## SrAgSeF in P4/nmm
HSE06@PBE results
computed minimum direct energy gap: 1.976 eV

## AlNbO4 in P21, (100)-oriented surface, 4.9 Å thick layer
HSE06 results
computed minimum direct energy gap: 4.538 eV

## InSbSe3 in R3m, 2D slab, 1 layer thick
HSE06@PBE results
computed minimum direct energy gap: 1.721 eV
experiment: bulk InSbSe3 (Pnma): band gap 0.92 eV (optical measurement)

## β-ZrNCl, 2D slab, 1 layer thick
LDA results
computed minimum direct energy gap: 2.074 eV
experiment: bulk ZrNCl (R-3m): smallest direct gap 3.4 eV (at an unstated temperature, by optical absorption)

## NaReO4 in I41/a, (001) surface, 5.8 Å film
HSE06@PBE results
computed minimum direct energy gap: 5.413 eV

## PbBi2Se4 in R-3m, 2D slab, 2-layer stack
rVV10 results
computed minimum direct energy gap: 0.439 eV
experiment: bulk PbBi2Se4 (R-3m): band gap 0.32 eV

## Janus SnSSe in P3m1, 2D slab, 1 layer thick
HSE06@PBE results
computed minimum direct energy gap: 2.110 eV

## GeSi2 in Imma
HSE06@PBE results
computed minimum direct energy gap: 1.536 eV

## CdHgZnTe3 in Imm2, (010)-oriented surface, 4.5 Å thick layer
HSE06@PBE results
computed minimum direct energy gap: 2.296 eV

## CdZnTe2 in P3m1
GLLB-SC results
computed minimum direct energy gap: 1.318 eV

## Mg2SSe in R-3m
HSE03 results
computed minimum direct energy gap: 3.432 eV

## SrAlGeH in P3m1, (11-20)-oriented surface, 8.5 Å thick layer
optB88-vdW results
computed minimum direct energy gap: 0.872 eV

## GeSi2N4 in P21/m, (010)-oriented surface, 7.4 Å thick layer
PBEsol results
computed minimum direct energy gap: 1.075 eV

## ZrOSe in P213, (001)-oriented surface, 8.7 Å thick layer
PBE results
computed minimum direct energy gap: 1.797 eV

## TiGeO4 in Cmmm, (010) surface, 16.3 Å film
r2SCAN results
computed minimum direct energy gap: 1.406 eV

## cuprite (Cu2O), (111)-oriented surface, 4.8 Å thick layer
r2SCAN results
computed minimum direct energy gap: 0.964 eV
experiment: bulk Cu2O (cuprite, Pn-3m): band gap 2.17 eV